Computed values

At the DFT (PBEsol) level, Zr2HfN (space group P63/mmc) (on the lattice of Zr2TiN) shows a D(E) averaged from about 0.2 eV below to about 0.2 eV above E_F of 0.853 states/eV per atom.

At the r2SCAN+rVV10 level, tetragonal Fe1 Pt2 V1 (space group P4/mmm) (remark: doubtful) shows a magnetization M of 0.2 μB/atom.

According to PET-OMat-S (machine-learned potential), monoclinic B2 Co1 Fe2 (space group P2/m) has an average volume per atom of 9 Å³/atom.

At the PET-OMAD-S (machine-learned potential) level, Cd3MgSe4 (space group I-42m) shows an E_form of -0.7 eV atom⁻¹.

At the DFT (PBEsol) level, cubic Pd1 Sn2 (space group Fm3̄m) shows an average volume per atom of 22 Å³/atom. In the lab, Pd1 Sn2 (I41/acd) shows a volume of 21.37 Å³/atom (diffraction).

At the HISS level, triclinic Cr1 F6 Ge1 (space group P1̄) (on the lattice of CuGeF6) shows a highest spin moment of any atom of 3.398 Bohr magnetons.

According to DFT-LDA, orthorhombic Ge2 Mo1 Si2 Ti1 (space group Amm2) (+2% uniaxial strain along [001]) has a theoretical band gap of 0.0 eV.

At the HSE06 hybrid DFT level, monoclinic Pb4 S5 Sn1 (space group C2/m) shows an average volume per atom of 26 Å³/atom.

According to HSE06 hybrid DFT, monoclinic Cu1 Hg2 In1 Te4 (space group Cm) has a theoretical band gap of 0.4 eV.

According to PET-OMat-S (machine-learned potential), Lu3AgGa2 (space group P4/mmm) (remark: doubtful: it relaxed to a cell whose proportions differ from the given one's by over 8%) has a K_0 of 68 GPa.

According to DSH, orthorhombic Au1 K1 S1 Se1 (space group Pmc2₁) has a theoretical band gap of 2.2 eV.

According to LMBJ, MgGaScSe2Te2 (space group C2) has a theoretical minimum direct band gap of 1.659 eV.

At the HSE06 hybrid DFT level, tetragonal Br2 Cd1 Cl2 Cs2 (space group I4/mmm) shows a c13 of 8.75 GPa, a c33 of 26.39 GPa, a c44 of 3.79 GPa, an isotropic Poisson ratio (VRH) of 0.308, an aggregate compressional wave velocity V_P of 2.506 km/s and a transverse wave speed c_T in a polycrystalline solid of 1.320 km/s.

At the rVV10 level, hexagonal Br2 H1 Y1 (space group P6₃/mmc) shows a lowest optical phonon frequency at Γ (imaginary shown as negative) of 20.42 1/cm.

According to r2SCAN+SOC, monoclinic Nb2 Ta2 Zr1 (space group C2/m) has a D(E) averaged from about 0.2 eV below to about 0.2 eV above E_F of 1.450 states/eV per atom.

At the SevenNet-l3i5 (machine-learned potential) level, cubic Hf1 Ir1 Nb1 Ta1 (space group F4̄3m) shows an average volume per atom of 18 Å³/atom.

According to PET-OMAD-S (machine-learned potential), orthorhombic Na2 P2 Pt1 (space group Cmcm) has a lowest optical phonon frequency at Γ (imaginary shown as negative) of 26.29 1/cm.

At the DFT (PBEsol) level, BaCd2F6 (space group Immm) shows a lowest optical phonon frequency at Γ (imaginary shown as negative) of 74.39 1/cm, an average electronic part of the relative permittivity of 2.762 and a directionally averaged long-wavelength refractive index of 1.662.

At the rVV10 level, trigonal Au3 Ga3 S3 Se1 Te2 (space group P31m) shows an E_form of -0.3 eV atom⁻¹.

According to HSE06 hybrid DFT, trigonal Cl1 Cs1 O6 Pd1 (space group P312) (remark: without LO-TO splitting) has a highest optical phonon frequency at Γ of 776 1/cm.

According to OFR2, hexagonal tungsten monocarbide (+3% biaxial strain in the (11-20) plane) has a D(E) averaged from about 0.2 eV below to about 0.2 eV above E_F of 0.138 states/eV per atom, a strain-induced change in total energy of 48.64 meV per atom and a half-trace of the in-plane stress tensor (compression negative) of 24.55 GPa.

At the HSE06+D3(BJ) level, orthorhombic At3 Y1 (space group Cmcm) shows an average volume per atom of 37 Å³/atom.

At the PET-OMat-S (machine-learned potential) level, tetragonal Al2 Pt1 Ti1 (space group P4/mmm) shows a c44 of 95.72 GPa, an isotropic Poisson ratio (VRH) of 0.324, an aggregate compressional wave velocity V_P of 5.021 km/s, a transverse wave speed c_T in a polycrystalline solid of 2.561 km/s and a θ_D from elastic constants of 342.6 K.

According to BEEF-vdW, monoclinic As1 Au1 S2 (space group Pm) has a lowest optical phonon frequency at Γ (imaginary shown as negative) of 69.40 1/cm.

According to DFT (PBEsol), Heusler MnNi₂Al has a theoretical band gap of 0.0 eV.

According to PET-OMat-S (machine-learned potential), CuZr2N (space group R3m) has a polycrystalline shear modulus in the Voigt-Reuss-Hill approximation of 47.47 GPa, a Young's modulus (Voigt–Reuss–Hill average) of 127.0 GPa, a c11 of 216.8 GPa, a c12 of 96.14 GPa, a c13 of 97.36 GPa and a c33 of 170.8 GPa.

At the r2SCAN+D3(BJ)-ATM level, trigonal N3 Y1 Zr2 (space group P3̄m1) shows a D(E) averaged from about 0.2 eV below to about 0.2 eV above E_F of 0.259 states/eV per atom.

According to HSE06+D3(BJ), monoclinic N1 Sb1 Se1 (space group P2₁/c) (remark: doubtful: the cell isn't fully relaxed) has a directional harmonic mean hole mass ⟨1/m_h*⟩⁻¹ of 0.343 m_0, a polycrystalline shear modulus in the Voigt-Reuss-Hill approximation of 5.55 GPa, a Young's modulus (Voigt–Reuss–Hill average) of 13.79 GPa, a highest Γ-point phonon frequency of the simulation cell of 2457 1/cm and an isotropic Poisson ratio (VRH) of 0.243.

At the BEEF-vdW level, tetragonal Al1 Cu2 Pt1 (space group P4/mmm) shows a D(E) averaged from about 0.4 eV below to about 0.4 eV above E_F of 0.362 states/eV per atom.

According to HISS, cubic Ag1 F6 Te1 (space group Fm3̄m) (+1.6% biaxial strain in the (111) plane) has a theoretical band gap of 0.0 eV.

According to DFT (PBEsol), Ta5V (space group P-3m1) has a lowest optical phonon frequency at Γ (imaginary shown as negative) of 88.58 1/cm.

According to PBE0, orthorhombic As2 Ga4 P1 Sb1 (space group Pmm2) has a theoretical minimum direct band gap of 1.676 eV.